- C16H2Br2F10N4 in P-1: r2SCAN+D4 (remark: doubtful) hole mass (harmonic mean over directions) 2.525 m_e
- Co2NiSn in P4/mmm, #123, on the lattice of Co2NiGa: HSEsol (remark: without LO-TO splitting) highest zone-center phonon frequency 325 cm⁻¹
- HfTaSnSe6 in P3m1, #156: OFR2 (remark: doubtful: it includes the strain energy of another functional's geometry) formation energy -0.87 eV per atom
- Au3CuSn3 in R-3, #148: DFT (PBEsol) volume 21.4 Å³ per atom
- CoPt2Ni8 in C2/m, #12, +1% biaxial strain in the (010) plane, other dimensions held: HISS calculated band gap 0.00 eV
- NaInHfF6 in P312, #149: DFT (PBEsol) density 4.344 g/cm³, mean distance to the nearest neighbour 2.127 Å, lattice constant a 5.877 Å, mean distance from the Hf site to its 6 nearest neighbours 2.011 Å
- SnHgS2 in P3m1, #156: DFT (r2SCAN) formation energy -0.34 eV per atom
- BaAl2SnO6 in P4/mmm, #123: DFT (PBEsol) volume 10.7 Å³ per atom
- SnPbAs2 in R3m: rVV10 elastic constant C44 -2.00 GPa
- Mg2Ta2O7 in C2/m, -1.5% uniaxial strain along [100]: HSE06+BSE binding energy of the lowest direct exciton 1.153 eV, energy of the lowest bright exciton 4.401 eV, onset of strong absorption (10 per μm) 4.519 eV, reflectance at 589 nm 10.79 %, refractive index at 589 nm 1.978
- Pd3Cu7 in C2/m, +2.4% uniaxial strain along [001], other dimensions held: hybrid DFT (HSE06) density of states within about 0.2 eV of the Fermi level 0.209 states/eV per atom, energy relative to the unstrained cell 5.213 meV/atom, uniaxial stress, positive in tension 5.168 GPa
- Zr3Ir2RhGa3 in P-62m: hybrid DFT (HSE06) formation energy -1.03 eV per atom
- Sn5STe4 in R-3m: DFT (r2SCAN) volume 30.6 Å³ per atom
- Ti2Sn in P63/mmc, #194: SevenNet-0 (machine-learned potential) volume 18.5 Å³ per atom [experiment: volume 17.81 Å³/atom (diffraction)]
- SrCa3Ir2Ag2N2 in Fmmm, #69: SevenNet-0 (machine-learned potential) volume 21.0 Å³ per atom
- Ir2Cu4Al in C2/m, #12: DFT (LDA) (remark: doubtful: it includes the strain energy of another functional's geometry) formation energy -0.16 eV per atom
- TiCoAl2 in P4/mmm, #123: DFT (LDA) (remark: doubtful: it includes the strain energy of another functional's geometry) formation energy -0.52 eV per atom
- ZrGe2 in P4/nmm: PET-OMAD-S (machine-learned potential) formation energy -0.50 eV per atom
- Mn2IrCo2CuAl2 in I222: DFT (PBEsol) volume 12.1 Å³ per atom
- Ca2ScIn3O8 in Cm, #8: hybrid DFT (HSE06) calculated smallest direct gap 4.042 eV
- TiFePd2 in I4/mmm: DFT (PBEsol) volume 13.9 Å³ per atom
- In6P3AsSb2 in P3m1, #156: r2SCAN+D4 volume 28.9 Å³ per atom
- TaAs in Pnma, #62: DFT (r2SCAN) volume 17.8 Å³ per atom
- V2Sn3Se10 in P-3m1, #164, at 8 GPa: rVV10 volume 21.5 Å³ per atom
- MgY2 in I4/mmm, #139: DFT (r2SCAN) elastic Debye temperature 283.9 K
- MgRuNi2C in P4/mmm, #123: DFT (r2SCAN) volume 11.5 Å³ per atom
- MoAl4 in I4/m, #87: DFT (r2SCAN) (remark: doubtful: the cell is unstable against strain in DFT) elastic constant C11 130.1 GPa, elastic constant C12 176.6 GPa, elastic constant C13 96.40 GPa, elastic constant C33 211.5 GPa, elastic constant C44 55.01 GPa
- NiAgCuAl in Pmmm, +1% biaxial strain in the (001) plane: PET-MAD-S 1.6 (machine-learned potential) volume 13.3 Å³ per atom
- La2Ir3NiP4 in P-4m2, #115, +3.6% shear strain between [110] and [001]: r2SCAN+rVV10 calculated band gap 0.00 eV
- NaCaIrH6 in P4/nmm, +0.8% biaxial strain in the (001) plane: hybrid DFT (HSE06) strain normal to the (001) plane -0.401 %
- Mn4PtPd2Ni3 in P4mm, #99: r2SCAN+SOC net magnetic moment 1.89 μB per atom
- MgPd2Ag in P4/mmm, #123: DFT (PBEsol) volume 15.5 Å³ per atom